First-principles data

Pb2CdF6 in P31c / DFT (r2SCAN) / volume per atom 15.0 Å³/atom
Sc4PtBi2 in I4/mcm, tetragonal / DFT (r2SCAN) / volume per atom 24.6 Å³/atom
KAu2 in Fd-3m, no spin / DFT (r2SCAN) / volume per atom 22.4 Å³/atom; vs measured: KAu2 (P63/mmc): volume 22.34 Å³/atom (diffraction)
AlNbSe4Br4 in P-1 / r2SCAN+rVV10 / volume per atom 28.3 Å³/atom
Cs3NbSn3Sb2 in Cmcm, orthorhombic / DFT (r2SCAN) / volume per atom 42.1 Å³/atom
LaPt2Al in Pnma / DFT (r2SCAN) / volume per atom 19.9 Å³/atom
Hf6O9N2 in Cm, monoclinic / DFT (PBE) / volume per atom 11.8 Å³/atom
CoFeCl6 in R3, rhombohedral / r2SCAN+U / volume per atom 23.1 Å³/atom